DFT results

At the PET-OMat-S (machine-learned potential) level, Ge2Au2Te5 [P-3m1] (P-3m1 order with 14% unlike pairs) (remark: doubtful: it includes the strain energy of another functional's geometry) shows a formation energy from the elements of -0.07 eV per atom.

At the PBEsol level, K2SnGeCl6 [Pm] (+1.5% biaxial strain in the (100) plane) shows an energy difference ΔE with respect to the unstrained lattice of 0.400 meV/atom and a mean in-plane stress σ_∥ (positive = tensile) of 0.224 GPa.

According to MACE-MPA-0 (machine-learned potential), FeCrAs2 [P-3m1] (+1% biaxial strain in the (0001) plane) (remark: doubtful: it relaxed to a cell whose proportions differ from the given one's by over 8%) has a mean atomic volume of 15.2 Å³ per atom.

At the MACE-MPA-0 (machine-learned potential) level, ZrGeO4 [P-4m2] shows a formation energy from the elements of -2.42 eV per atom.

At the PBEsol level, Al4Ni3 [C2/m] (-2.4% uniaxial strain along [100]) shows a distance from Ni to its farthest first-shell neighbor of 2.493 Å and a ⟨ε_⊥⟩ of 0.879 %.

At the GFN1-xTB (tight binding) level, Nb4SSe7 [P3m1] shows a mean atomic volume of 17.5 Å³ per atom.

At the PBEsol level, ScY3P4 [Pm-3m] shows a mean atomic volume of 21.1 Å³ per atom.

At the PBE level, ScAl2BN4 [Pm] shows a computed VBM–CBM gap of 2.14 eV.

At the PBE level, HfNb4N5 [I4/mmm] (+0.75% uniaxial strain along [001]) shows a N(E) within ~0.2 eV of E_F of 0.369 states/eV per atom, an energy difference ΔE with respect to the unstrained lattice of 0.819 meV/atom and a σ (uniaxial, tension positive) of 3.569 GPa.

At the Stillinger-Weber (force field) level, Zn4S2SeTe [P3m1] (P3m1 order with 30% unlike pairs) shows a total energy with respect to the P3m1 configuration with 20% unlike-atom pairs of 1.738 meV/atom.

According to MACE-MPA-0 (machine-learned potential), ZrSi4C5 [P3m1] has a mean atomic volume of 11.6 Å³ per atom.

At the r²SCAN level, CdGePSb [R3m] shows a formation energy from the elements of 0.18 eV per atom.

At the PET-OMat-S (machine-learned potential) level, FeMnB8 [P2/m] (-3% uniaxial strain along [001]) shows a mean atomic volume of 7.1 Å³ per atom.

According to PBE, TiZr3N4 [R-3m] (+3.6% shear strain between [1-100] and [0001]) has a mean nearest-neighbor separation of 2.227 Å, a shortest Zr nearest-neighbour distance of 2.255 Å and a distance from Zr to its farthest first-shell neighbor of 2.322 Å.

According to r²SCAN, TiZrHf2Se8 [I-4] (remark: doubtful: it includes the strain energy of another functional's geometry) has a formation energy from the elements of -1.18 eV per atom.

According to PBEsol, Mg2SiGeO6 [Cm] has a mean atomic volume of 9.7 Å³ per atom.

According to PBE, α-CoSO4 (+1.2% biaxial strain in the (100) plane) has a mean atomic volume of 11.8 Å³ per atom. When unstrained CoSO4 (Pnma) is measured, the volume is 11.45 Å³/atom (diffraction).

According to PBE, GeSiO4 [P-421m] has a mean atomic volume of 8.9 Å³ per atom.

According to PET-MAD-S 1.6 (machine-learned potential), Nb4CN3 [Pmn2_1] has a transverse sound velocity v_t of the polycrystalline aggregate of 4.777 km/s and an elastic Debye temperature θ_D of 710.3 K.

At the PBE+D3(BJ) level, ReMoW2Se8 [P3m1] (+2% uniaxial strain along [1-100]) shows a ⟨ε_⊥⟩ of -0.362 %.

At the PBE level, WSiC2 [P6_3mc] (-3% uniaxial strain along [0001]) shows a ⟨ε_⊥⟩ of 0.774 %.

According to LDA, Sc2YLaO6 [Cm] (+2% biaxial strain in the (001) plane) has an a-axis length of 13.46 Å, a lattice constant b of 3.491 Å, a cell length c of 6.235 Å, a theoretical density of 5.342 g/cm3, a mean nearest-neighbor separation of 2.080 Å and a shortest Sc nearest-neighbour distance of 1.968 Å.

According to LDA, ZnSiN2 [P-6m2] has a N(E) within ~0.2 eV of E_F of 0.264 states/eV per atom and a mean Fermi speed of 5.326 10⁵ m/s.

According to PBE, CdZnPt2F12 [P-1] (-1.5% biaxial strain in the (001) plane) has a mean atomic volume of 14.0 Å³ per atom.